## cubic K3HTe in Pm-3m, #221, temperature: 900, bands: hse06, carriers: holes, doping: 19
perturbation theory (r2SCAN) results
electronic permittivity, as AMSET was given it: 3.5

## tetragonal gallium zirconium niobium oxide (GaZr2NbO8) in I-42m, #121
r2SCAN results
bulk modulus: 222 GPa

## W4B4Se11S in P-3m1
r2SCAN+rVV10 results
bulk modulus: 49 GPa

## monoclinic NbSeBr3 in P2/c, #13
r2SCAN+rVV10 results
computed band gap: 0.96 eV

## Y2Ti2O7 in P21
r2SCAN results
electronic permittivity: 4.94
lowest optical vibration at Γ: 78 cm⁻¹
highest vibration at Γ, with the longitudinal shift: 852 cm⁻¹
mean frequency of the polar vibrations: 184 cm⁻¹

## trigonal hafnium tungsten oxide (HfW24O50) in P3, #143
r2SCAN results
shear modulus: 137 GPa
Young's modulus: 347 GPa

## AuAlSiTe4 in I-4
HSE06+D3 results
computed least direct gap: 1.17 eV
density: 6.39 g/cm³
energy above competing phases: 65 meV/atom

## α-divanadium pentoxide
r2SCAN+U+rVV10 results
shear modulus: 40 GPa
Young's modulus: 102 GPa

## monoclinic Sb2Te3 (diantimony tritelluride) in C2/m, #12, temperature: 300
r2SCAN+rVV10 results
lattice thermal conductivity along c at 300 K by the Boltzmann equation in r2SCAN: 1.09 W/(m K)
experiment: Sb2Te3 (R-3m): thermal conductivity = 1 W/(m K) (along c, bulk, approximate)

## rhombohedral niobium vanadium oxide (NbVO2) in R-3m, #166
r2SCAN results
bulk modulus: 223 GPa

## orthorhombic strontium copper oxide (SrCu6O4) in Pbcn, #60
r2SCAN+U results
bulk modulus: 62 GPa

## NbO2 in I4/mmm
r2SCAN+rVV10 results
volume: 13.5 Å³/atom
experiment: NbO2 (I41/a): volume = 11.59 Å³/atom (diffraction)

## cubic Co-Ni-Be compound CoNiBe6 in Fm-3m, #225
r2SCAN results
volume: 8.4 Å³/atom

## cubic Pt-Cd-Bi compound PtCdBi in F-43m, #216
r2SCAN+rVV10 results
magnetic moment: 0.00 μB/atom

## rhombohedral K2Na2Sn2Sb2IBr in R3m, #160
HSE06+D3 results
computed least direct gap: 1.83 eV
density: 4.23 g/cm³
energy above competing phases: 39 meV/atom

## tetragonal rubidium calcium tin telluride (Rb2CaSnTe4) in I-42m, #121
r2SCAN+rVV10 results
computed band gap: 1.50 eV

## pyrite-type osmium ditelluride, temperature: 600, bands: hse06, doping: 21
r2SCAN's bands fitted to HSE06's (with spin-orbit coupling) results
band gap of the bands used, in HSE06 with spin-orbit coupling, negative for an overlap: 0.32 eV

## trigonal barium lead fluoride (BaPb2F6) in P-3m1, #164
r2SCAN+rVV10 results
density: 6.87 g/cm³
energy above competing phases: 14 meV/atom
cohesive energy: 4.62 eV/atom

## tetragonal Zn3GeP2Se2 in P-4m2, #115, bands: hse06, direction: fastest, kelvin: 300, field: 100, length: 50
ensemble Monte Carlo (on r2SCAN's valleys corrected by HSE06) results
electron mobility along the field by Monte Carlo: 1100 cm²/(V s)

## LiScS2 in P3m1, temperature: 300, grain: 20
r2SCAN+rVV10 results
lattice thermal conductivity in its best direction at 300 K by the Boltzmann equation in r2SCAN: 15.63 W/(m K)
mean lattice thermal conductivity with one isotope of each element at 300 K by the Boltzmann equation in r2SCAN: 12.67 W/(m K)
share of the heat-carrying phonons' scattering that is by four-phonon collisions at 300 K by the Boltzmann equation in r2SCAN: 9.4 %
free path beyond which half of the heat is carried at 300 K by the Boltzmann equation in r2SCAN: 36.8 nm
lattice thermal conductivity along a at 300 K by the Boltzmann equation in r2SCAN: 15.63 W/(m K)
lattice thermal conductivity along b at 300 K by the Boltzmann equation in r2SCAN: 15.63 W/(m K)

## orthorhombic AgTiO(AsO4) in Pna2_1, #33
r2SCAN+rVV10 results
volume: 13.5 Å³/atom

## MgSn2WO6 in R3
TASK results
computed excess of the least direct gap over the band gap in TASK: 0.58 eV

## orthorhombic GeWO4 in Cmmm, #65
r2SCANh results
magnetic moment: 0.00 μB/atom

## cubic Sc-Zr compound ScZr3 in Pm-3m, #221
anisotropic Eliashberg theory in r2SCAN results
superconducting temperature by anisotropic Eliashberg theory in r2SCAN: 15.4 K

## hexagonal Lu-Pt-Sn compound LuPtSn in P-62m, #189
Meep, on r2SCAN results
contrast of the mask's dense lines: 94.7 %
mask's difference in best focus between two pitches: 7.4 nm

## tetragonal lithium copper oxide (Li4Cu2O) in P4/nmm, #129, (112) surface
r2SCAN results
remark: perhaps lowered by a distortion
surface energy: 0.67 J/m2

## tetragonal LaBiO2Se in I4_1/amd, #141
HSE06 results
volume: 19.3 Å³/atom

## (20-1) monoclinic BaLaY3Si3O13 surface in P2_1, #4
r2SCAN results
surface energy: 1.21 J/m2

## SrThAsP in I41md
r2SCAN+rVV10 results
magnetic moment: 0.00 μB/atom

## monoclinic rubidium manganese indium oxide (Rb6MnInO6) in P2_1, #4, (010) surface
r2SCAN results
remark: may be polar
surface energy: 0.43 J/m2

## tetragonal magnesium mercury vanadium oxide (Mg8HgV6O24) in I-4, #82, temperature: 300
Boltzmann equation in PET-MAD, on a structure that the potential relaxed and DFT didn't results
share of the lattice thermal conductivity that is tunnelling between modes at 300 K by the Boltzmann equation in a learned potential: 24.01 %
share of the heat-carrying phonons' scattering that is by four-phonon collisions at 300 K by the Boltzmann equation in a learned potential: 4.2 %
free path beyond which half of the heat is carried at 300 K by the Boltzmann equation in a learned potential: 28.6 nm
lattice thermal conductivity along a at 300 K by the Boltzmann equation in a learned potential: 3.46 W/(m K)
lattice thermal conductivity along b at 300 K by the Boltzmann equation in a learned potential: 3.46 W/(m K)
lattice thermal conductivity along c at 300 K by the Boltzmann equation in a learned potential: 2.37 W/(m K)

## ZrBeC in P63/mmc
r2SCAN results
computed band gap: 0.00 eV